Simulation summary

BaSbO3 (C2/m) by SevenNet-l3i5 (machine-learned potential) → GH 38.57 GPa, E_Hill 104.3 GPa, ν (Hill average) 0.351, longitudinal sound velocity vl (polycrystalline) 5.104 km s⁻¹, vt (polycrystal) 2.442 km s⁻¹, ΘD (elastic) 326.1 K
Ti8Fe6IrRh (I4/mmm) by DFT-r2SCAN (remark: doubtful) → elastic constant C13 60.12 GPa, elastic constant C33 236.2 GPa, elastic constant C44 73.92 GPa, largest atomic spin magnetic moment 1.460 μB, ν (Hill average) 0.227, longitudinal sound velocity vl (polycrystalline) 5.500 km s⁻¹
MgLu3Rh3Cu2 (Amm2), +1.6% biaxial strain in the (001) plane by PET-OMat-S (machine-learned potential) → strain energy per atom 3.930 meV atom⁻¹, half-trace of the in-plane stress tensor (compression negative) 2.136 GPa
TaWB (P4/mbm) by DFT-HSE06 → elastic constant C33 524.6 GPa, elastic constant C44 190.8 GPa, ν (Hill average) 0.233, longitudinal sound velocity vl (polycrystalline) 5.920 km s⁻¹, vt (polycrystal) 3.495 km s⁻¹, ΘD (elastic) 492.0 K
Mg2AlSbN4 (Pmn21), +0.75% uniaxial strain along [001] by DFT-r2SCAN → computed E_gap 2.22 eV
Hf2Co3Si (P63/mmc) by DFT-r2SCAN → K0 209 GPa
MoSn3S6Se2 (C2/m), at 2 GPa by DFT-r2SCAN → length of lattice vector a 12.60 angstrom, lattice parameter b 7.404 angstrom, unit-cell edge length c 7.228 angstrom, crystal density 4.830 g cm⁻³, average nearest-neighbor distance ⟨dNN⟩ 2.510 angstrom, shortest bond length from Sn to its first coordination sphere 2.576 angstrom
Zn3STe2 (C222), P2 order by DFT-r2SCAN → V/N 23.1 Å^3/atom
ordered Ge4BiAs0.5P1.5 (Pm) by DFT-PBEsol → average DOS within approximately ±0.4 eV of the Fermi level 0.389 states/eV per atom
YSc2AlC (P4/mmm) by DFT-PBEsol → elastic constant C33 222.3 GPa, elastic constant C44 67.92 GPa, ν (Hill average) 0.187, longitudinal sound velocity vl (polycrystalline) 7.346 km s⁻¹, vt (polycrystal) 4.559 km s⁻¹, ΘD (elastic) 556.5 K
C4H4I2ZnN2 (Imma) by rVV10 → conduction-band effective mass 1.42 mₑ
ZnGaAlS4 (I-4) by DFT-PBEsol → lowest optical-branch frequency at the BZ center (negative for an imaginary mode) 104.8 cm^-1, average ε∞ 5.774, long-wavelength index of refraction (isotropic average) 2.403, optical birefringence (extraordinary minus ordinary) 0.025
FrRbMnF5 (Pmmm) by DFT-r2SCAN → GH 12.92 GPa, E_Hill 32.89 GPa, largest atomic spin magnetic moment 3.411 μB, ν (Hill average) 0.272, longitudinal sound velocity vl (polycrystalline) 3.003 km s⁻¹, vt (polycrystal) 1.680 km s⁻¹
famatinite Cu3SbS4, +1.6% uniaxial strain along [110], other dimensions held by DFT-r2SCAN → average nearest-neighbor distance ⟨dNN⟩ 2.319 angstrom, shortest bond length from S to its first coordination sphere 2.298 angstrom, longest S–neighbour distance in the first coordination sphere 2.454 angstrom
BaCrO4 (I41/a), -1.5% uniaxial strain along [100] by DFT-PBEsol (remark: doubtful) → hole effective mass mh* harmonically averaged over directions 2.348 mₑ
Li2MnZrSe4 (P2/m), spins ferromagnetic by DFT-PBEsol → average DOS within approximately ±0.4 eV of the Fermi level 0.266 states/eV per atom, spin polarization near EF 30.60 %, largest atomic spin magnetic moment 4.013 μB
ordered In0.75Ga0.25P0.75Sb0.25 (Cm), -1.5% uniaxial strain along [010] by PBEsol+D3 → computed E_gap 0.00 eV
NdZnAl (P-62m) by PET-OMat-S (machine-learned potential) → elastic constant C44 49.60 GPa, ν (Hill average) 0.285, longitudinal sound velocity vl (polycrystalline) 4.232 km s⁻¹, vt (polycrystal) 2.321 km s⁻¹, ΘD (elastic) 275.0 K
PbH3Cl (Cmc21), at 1 GPa by r²SCAN+D3(BJ) → conduction-band effective mass 0.38 mₑ
CrFe3S4 (P-43m) by DFT-PBEsol (remark: doubtful) → average DOS within approximately ±0.2 eV of the Fermi level 0.803 states/eV per atom
AuSbTe2 (Amm2) by DFT-PBEsol → average DOS within approximately ±0.2 eV of the Fermi level 0.396 states/eV per atom, mean carrier speed at the Fermi energy 8.992 10⁵ m/s
MgNi2Te3 (P6322), +1.6% biaxial strain in the (0001) plane by DFT-PBEsol → computed E_gap 0.00 eV
Pt3Cu4 (R3m), +2% biaxial strain in the (0001) plane, other dimensions held by DFT-r2SCAN → average DOS within approximately ±0.2 eV of the Fermi level 0.494 states/eV per atom, half-trace of the in-plane stress tensor (compression negative) 8.780 GPa
NaLiScSbS4 (P2/m) by DFT-HSE06 → E_form -1.30 eV atom⁻¹
PtSi2 (Pnnm), on the lattice of PtGe2 by DFT-r2SCAN → average nearest-neighbor distance ⟨dNN⟩ 2.481 angstrom, avg. NN distance at the Si site (4 neighbors) 2.519 angstrom
NiIrPt4Al8 (P2/m) by DFT-PBEsol → lowest optical-branch frequency at the BZ center (negative for an imaginary mode) 71.12 cm^-1
HfTa3Nb3C7 (R3m), at 7.5 GPa by DFT-r2SCAN → V/N 11.1 Å^3/atom
Co2PtAl4 (Imm2) by DFT-PBEsol → V/N 13.2 Å^3/atom
RuNi2Pt2Pd (P4/mmm), -2% biaxial strain in the (001) plane by HSEsol → average DOS within approximately ±0.2 eV of the Fermi level 0.498 states/eV per atom, spin polarization near EF -19.33 %, largest atomic spin magnetic moment 1.203 μB
Pt (Fm-3m) by CHGNet 0.3.0 (machine-learned potential) → K0 237 GPa; vs measured: bulk modulus 278 GPa
Ba4Al (I4/m) by r²SCAN+SOC → average DOS within approximately ±0.2 eV of the Fermi level 0.875 states/eV per atom
FeMo (P4/nmm) by TM (remark: not the ground state) → net spin moment 1.13 μB/atom